Computed values

HSE gives Pt<sub>5</sub>CuSi (platinum copper silicide) (#123) (in the Pt<sub>5</sub>AgSi lattice) an elastic tensor component C<sub>33</sub> of 232.7 GPa, an elastic tensor component C<sub>44</sub> of 62.63 GPa, a Poisson's ratio (Hill) of 0.346, a polycrystalline P-wave velocity of 4.015 km s⁻¹, a transverse wave speed c<sub>T</sub> in a polycrystalline solid of 1.949 km s⁻¹ and a Θ<sub>D</sub> (elastic) of 261.1 K.
r²SCAN predicts that Ru<sub>4</sub>Ir<sub>5</sub> intermetallic (#139) has an elastic tensor component C<sub>33</sub> of 613.6 GPa, an elastic tensor component C<sub>44</sub> of 290.8 GPa, a Poisson's ratio (Hill) of 0.224, a polycrystalline P-wave velocity of 6.153 km s⁻¹, a transverse wave speed c<sub>T</sub> in a polycrystalline solid of 3.668 km s⁻¹ and a Θ<sub>D</sub> (elastic) of 502.9 K.
GGA-PBEsol gives Ni2S3 (R-3) an elastic tensor component C<sub>33</sub> of 95.80 GPa, an elastic tensor component C<sub>44</sub> of 32.23 GPa, a Poisson's ratio (Hill) of 0.309, a polycrystalline P-wave velocity of 5.421 km s⁻¹, a transverse wave speed c<sub>T</sub> in a polycrystalline solid of 2.852 km s⁻¹ and a Θ<sub>D</sub> (elastic) of 390.1 K.
r²SCAN gives Co<sub>2</sub>AlSi<sub>2</sub> (cobalt aluminum silicide) (#164) an elastic tensor component C<sub>33</sub> of 444.6 GPa, an elastic tensor component C<sub>44</sub> of 91.08 GPa, a Poisson's ratio (Hill) of 0.259, a polycrystalline P-wave velocity of 7.915 km s⁻¹, a transverse wave speed c<sub>T</sub> in a polycrystalline solid of 4.516 km s⁻¹ and a Θ<sub>D</sub> (elastic) of 652.0 K.
HSE gives TiV<sub>2</sub>AlC<sub>2</sub> (titanium vanadium aluminum carbide) (#194) an elastic tensor component C<sub>33</sub> of 373.9 GPa, an elastic tensor component C<sub>44</sub> of 166.8 GPa, a Poisson's ratio (Hill) of 0.205, a polycrystalline P-wave velocity of 9.156 km s⁻¹, a transverse wave speed c<sub>T</sub> in a polycrystalline solid of 5.576 km s⁻¹ and a Θ<sub>D</sub> (elastic) of 821.9 K.
GGA-PBEsol predicts that Mo3Si2 (P4/mbm) has an elastic tensor component C<sub>33</sub> of 318.7 GPa, an elastic tensor component C<sub>44</sub> of 159.4 GPa, a Poisson's ratio (Hill) of 0.325, a polycrystalline P-wave velocity of 6.771 km s⁻¹, a transverse wave speed c<sub>T</sub> in a polycrystalline solid of 3.450 km s⁻¹ and a Θ<sub>D</sub> (elastic) of 476.8 K.
r²SCAN predicts that Sc<sub>4</sub>ZrCd<sub>5</sub> intermetallic (#123) has an elastic tensor component C<sub>33</sub> of 96.64 GPa, an elastic tensor component C<sub>44</sub> of 66.05 GPa, a Poisson's ratio (Hill) of 0.295, a polycrystalline P-wave velocity of 4.470 km s⁻¹, a transverse wave speed c<sub>T</sub> in a polycrystalline solid of 2.411 km s⁻¹ and a Θ<sub>D</sub> (elastic) of 287.0 K.
GGA-PBEsol gives Nb7Ir (R-3m) an elastic tensor component C<sub>33</sub> of 299.6 GPa, an elastic tensor component C<sub>44</sub> of 81.95 GPa, a Poisson's ratio (Hill) of 0.337, a polycrystalline P-wave velocity of 5.462 km s⁻¹, a transverse wave speed c<sub>T</sub> in a polycrystalline solid of 2.711 km s⁻¹ and a Θ<sub>D</sub> (elastic) of 352.6 K.
HSE predicts that Zr<sub>6</sub>RuGa<sub>2</sub> intermetallic (#189) has an elastic tensor component C<sub>33</sub> of 185.7 GPa, an elastic tensor component C<sub>44</sub> of 61.86 GPa, a Poisson's ratio (Hill) of 0.291, a polycrystalline P-wave velocity of 5.163 km s⁻¹, a transverse wave speed c<sub>T</sub> in a polycrystalline solid of 2.802 km s⁻¹ and a Θ<sub>D</sub> (elastic) of 341.6 K.
HSE predicts that Ba<sub>2</sub>HfO<sub>4</sub> (barium hafnium oxide) (#139) has an elastic tensor component C<sub>33</sub> of 197.8 GPa, an elastic tensor component C<sub>44</sub> of 48.49 GPa, a Poisson's ratio (Hill) of 0.275, a polycrystalline P-wave velocity of 5.248 km s⁻¹, a transverse wave speed c<sub>T</sub> in a polycrystalline solid of 2.926 km s⁻¹ and a Θ<sub>D</sub> (elastic) of 379.8 K.
DFT-LDA predicts that ZrSe<sub>2</sub> (zirconium selenide) (#166) has an elastic tensor component C<sub>33</sub> of 39.52 GPa, an elastic tensor component C<sub>44</sub> of 0.83 GPa and a Poisson's ratio (Hill) of 0.338.
rev-vdW-DF2 predicts that BiAt<sub>3</sub> (#148) has an elastic tensor component C<sub>33</sub> of 18.84 GPa, an elastic tensor component C<sub>44</sub> of 6.23 GPa and a Poisson's ratio (Hill) of 0.268.
GGA-PBEsol predicts that Au5NiSb (P4/mmm) (on the lattice of Au5NiAs) has an elastic tensor component C<sub>33</sub> of 208.0 GPa, an elastic tensor component C<sub>44</sub> of 56.21 GPa, a Poisson's ratio (Hill) of 0.408 and a polycrystalline P-wave velocity of 3.726 km s⁻¹.
r²SCAN gives Nb<sub>3</sub>W<sub>2</sub> intermetallic (#139) an elastic tensor component C<sub>33</sub> of 339.4 GPa, an elastic tensor component C<sub>44</sub> of 37.41 GPa, a Poisson's ratio (Hill) of 0.388, a polycrystalline P-wave velocity of 4.846 km s⁻¹, a transverse wave speed c<sub>T</sub> in a polycrystalline solid of 2.071 km s⁻¹ and a Θ<sub>D</sub> (elastic) of 270.8 K.
DFT-LDA predicts that wurtzite ZnS (#186) has an elastic tensor component C<sub>33</sub> of 168.4 GPa, an elastic tensor component C<sub>44</sub> of 27.35 GPa, a Poisson's ratio (Hill) of 0.345, a polycrystalline P-wave velocity of 5.616 km s⁻¹, a transverse wave speed c<sub>T</sub> in a polycrystalline solid of 2.734 km s⁻¹ and a Θ<sub>D</sub> (elastic) of 345.3 K. As measured, it has a C33 of 140.8 GPa, a C44 of 28.6 GPa and a Poisson's ratio of 0.31 (single crystal). As measured, ZnS (F-43m) has a longitudinal speed of sound of 5.4 km/s (from the elastic moduli and density). As measured, ZnS (sphalerite, F-43m) has a transverse speed of sound of 2.56 km/s (mean value for mineral). As measured, ZnS (zincblende, F-43m) has a Debye temperature of 300 K (300 K).
optPBE-vdW predicts that CsZnInCl<sub>6</sub> (cesium zinc indium chloride) (#149) has an elastic tensor component C<sub>33</sub> of 20.71 GPa, an elastic tensor component C<sub>44</sub> of 7.75 GPa, a Poisson's ratio (Hill) of 0.341, a polycrystalline P-wave velocity of 3.097 km s⁻¹, a transverse wave speed c<sub>T</sub> in a polycrystalline solid of 1.522 km s⁻¹ and a Θ<sub>D</sub> (elastic) of 160.0 K.